DFT results

With rev-vdW-DF2, we obtain for RbCaAs (P4/nmm) a volume per atom of 34.8 Å³/atom. With rev-vdW-DF2, we obtain for 2H graphite (C) (uniaxial strain ε = -4.5% along [11-20]) a volume per atom of 8.4 Å³/atom. In experiments on unstrained C (P63/mmc), the volume is 8.82 Å³/atom (diffraction). Calculations on Pt (Fm-3m) ((001) plane strained biaxially by +2.4%) with MACE-MPA-0 (machine-learned potential) yield a volume per atom of 15.9 Å³/atom. Measurements on unstrained Pt (Fm-3m) find a volume of 15.08 Å³/atom (diffraction). Calculations on Cs<sub>2</sub>GeF<sub>6</sub> (Fm-3m) with PET-MAD-S 1.6+D3(BJ) (machine-learned potential) yield a volume per atom of 19.7 Å³/atom. Experimentally, it has a volume of 20.18 Å³/atom (diffraction).